{"compound": "fcc lanthanum trihydride(110) slab", "system": "11.8 Å thin film", "method": "LDA", "electron affinity [eV]": 2.22}
{"compound": "GeBi₂Te₄", "system": "neutral Bi on the Te site (Bi_Te) (next to 3 Ge) in a sheet, with +1% equibiaxial in-plane strain applied to a 28-atom cell", "method": "PBEsol", "geometric thickness (center to center of the outermost atoms) [Å]": 11.14, "average nearest-neighbor outward relaxation at the defect site [Å]": -0.033, "maximum host-atom displacement [Å]": 0.052}
{"compound": "CrTaO4", "space_group": "Cmmm", "system": "Sn substituting for Ta, under -3% of biaxial strain in the (001) plane ({001} on the underlying tetragonal axes), 1 in 4", "method": "PBE", "substitution energy E_sub [eV]": 4.37}
{"compound": "zinc-blende SiGe(110) slab", "system": "11.9 Å film with H-terminated surfaces", "method": "RPBE", "electron affinity [eV]": 3.38}
{"compound": "Cr₂ZnO₂Se₂", "space_group": "No. 8", "method": "HSE06", "theoretical widest DOS gap near the Fermi level E_F [eV]": 1.446, "theoretical highest occupied to lowest unoccupied eigenvalue gap [eV]": 1.446, "maximum spin magnetic moment on a single atom [Bohr magnetons]": 2.648}
{"compound": "defect chalcopyrite cadmium indium telluride", "method": "PBE", "cell volume per atom [Å³/atom]": 37.2, "experimental value": "volume 34.10 Å³/atom (diffraction)"}
{"compound": "TaSiAs(100) slab", "space_group": "No. 129", "system": "8.7 Å thin film", "method": "PBE", "theoretical energy band gap [eV]": 0.00}
{"compound": "Sn₂InAu", "space_group": "No. 123", "method": "PBEsol", "remark": "without LO-TO splitting", "highest phonon wavenumber at q = 0 (without LO–TO splitting) [1/cm]": 112}